1. ScNi15Al4 [P4/mmm]: DFT-r2SCAN magnetic moment on the scandium atom -0.08 Bohr magnetons
2. hexagonal LaAgPb [#186]: DFT-r2SCAN atomic volume 28 Å^3/atom
3. triclinic C42H18F8O4 [#2]: r²SCAN+rVV10 distance between the nearest carbon and hydrogen atoms 1.08 Å, distance between the nearest carbon and oxygen atoms 1.23 Å, distance between the nearest carbon and fluorine atoms 1.33 Å, minimum C–C interatomic distance 1.34 Å
4. hexagonal Sc3Mg3PtSi2 [#189]: DFT-r2SCAN distance between the nearest magnesium and platinum atoms 2.65 Å, distance between the nearest magnesium and silicon atoms 2.67 Å, distance between the nearest scandium and platinum atoms 2.89 Å
5. trigonal TlCuMn2Cl8 [#147]: r²SCAN+U+rVV10 net spin moment 0.7 μ_B/atom
6. orthorhombic SrLaAuO3 [#63]: DFT-r2SCAN CBM effective mass 0.97 m0
7. CoFeRh4S8 [F-43m]: DFT-r2SCAN pressure coefficient of the band gap dE_g/dP -15.8 meV/GPa, calculated band gap volume deformation potential 1.67 eV, calculated derivative of the smallest direct gap with respect to ln V 1.60 eV, volume scaling exponent of the magnetic moment 0.70, inverse volume compressibility 106 GPa
8. Pd3B [P6322]: DFT-r2SCAN reflectance (λ = 450 nm) 51 %, reflectance (λ = 550 nm) 57 %, reflectance (λ = 633 nm) 60 %, reflectance (λ = 650 nm) 61 %
9. tetragonal Ca2SnSb4 [#115]: r²SCAN+rVV10 Sn 5s electron count per atom (filled states) 1.4, band center ε_5s − EF of occupied Sn states -8.13 eV, Sn 5p electron count per atom (filled states) 2.5, Sb 5s electron count per atom (filled states) 1.7, band center ε_5s − EF of occupied Sb states -9.16 eV, Sb 5p electron count per atom (filled states) 3.8
10. orthorhombic YMgZr [#59]: DFT-r2SCAN Y 4d electron count per atom (filled states) 2.4, band center ε_4d − EF of occupied Y states -1.28 eV, Zr 4d electron count per atom (filled states) 3.1, band center ε_4d − EF of occupied Zr states -1.18 eV
11. CsLiZnCl4 [P21/m]: r²SCAN + SOC valence-band spin-splitting energy 0.00 meV, spin-splitting coefficient αVB 0.00 eV Å, CB spin splitting 0.00 meV, SOC-induced spin-splitting parameter α (conduction band) 0.00 eV Å
12. rhombohedral Cu2Cr3TaS8 [#166]: DFT-r2SCAN unsigned on-site spin magnetic moment (Cr, w/ SOC) 2.74 Bohr magnetons
13. tetragonal VNi2Cu [#123]: DFT-r2SCAN reflectance (λ = 450 nm) 63 %, reflectance (λ = 550 nm) 59 %, reflectance (λ = 633 nm) 61 %, reflectance (λ = 650 nm) 61 %
14. rhombohedral Sn7Te10 [#166]: r²SCAN+rVV10 bare plasma frequency ωpl 2.82 eV, rms Fermi velocity ⟨v_F²⟩^(1/2) 4.48 ×10⁵ m/s, ρλ 30.9 ×10⁻¹⁶ Ω m², smallest intraband plasma frequency 2.18 eV, highest plasma frequency ωp in any direction 3.09 eV, ρλ product along the best axis 26.7 ×10⁻¹⁶ Ω m²
15. BaIrSn3 [I4mm]: DFT-r2SCAN average atomic basin volume of barium from Bader analysis 26.7 Å³, average atomic basin volume of iridium from Bader analysis 27.6 Å³, average atomic basin volume of tin from Bader analysis 26.4 Å³
16. tetragonal Ta3VW4 [#123]: DFT-r2SCAN ΔHf -0.1 eV/atom
17. tetragonal TiTa5Mn4 [#123]: DFT-r2SCAN principal EFG component Vzz at the Ti site 1.60 ×10²¹ V/m², asymmetry parameter of the electric field gradient at Ti 0.00, Ti quadrupolar coupling constant CQ (absolute value) 9.53 MHz, frequency of the uppermost Ti NQR line 2.04 MHz
18. FeRh4Al3 [P4/mmm]: DFT-r2SCAN N_3d(EF) of Fe in states/(eV·Fe atom) 0.47, N_4d(EF) of Rh in states/(eV·Rh atom) 0.28, N_3p(EF) of Al in states/(eV·Al atom) 0.092
19. triclinic Ag2GeAsSe4 [#1]: DFT-r2SCAN As quadrupolar coupling constant CQ (absolute value) 71.3 MHz, frequency of the uppermost As NQR line 35.9 MHz
20. hexagonal ordered Mg0.5Zn1.5Cu [#194]: DFT-r2SCAN λ_dip (reflectance) 560 nm, reflectance at the dip 68 %
21. Sc6AsTe3S2 [C2/m]: DFT-r2SCAN distance between the nearest scandium and sulfur atoms 2.61 Å, distance between the nearest scandium and arsenic atoms 2.66 Å, distance between the nearest scandium and tellurium atoms 2.96 Å
22. hexagonal Mg14FeBi [#187]: DFT-r2SCAN N_3d(EF) of Fe in states/(eV·Fe atom) 1.25, N_6s(EF) of Bi in states/(eV·Bi atom) 0.011, N_6p(EF) of Bi in states/(eV·Bi atom) 0.41
23. tetragonal Mn5SiB2 [#140]: DFT-r2SCAN net spin moment 1.2 μ_B/atom; vs expt.: saturation moment per atom 0.7664 μB (polycrystal, 5 K, SQUID magnetometry)
24. tetragonal BaMoO3 [#123]: r²SCAN+U G 97.8 GPa, elastic modulus 248 GPa, ν 0.27, mass per unit volume 6.89 g/cc, inverse volume compressibility 175 GPa, universal anisotropy index A^U 0.17; vs expt.: BaMoO3 (cubic perovskite, Pm-3m): shear modulus 94 GPa; BaMoO3 (perovskite type, Pm-3m): density 7.079 g/cm³ (X-ray cell volume)